- Sr2FeTaO6 in P4/mmm: PBEsol cell volume per atom 12.3 Å3/atom; vs experiment: Sr2FeTaO6 (P21/c): volume 12.57 Å³/atom (diffraction)
- Zr2TiC in #194: PET-OMat-S (machine-learned potential) cell volume per atom 17.4 Å3/atom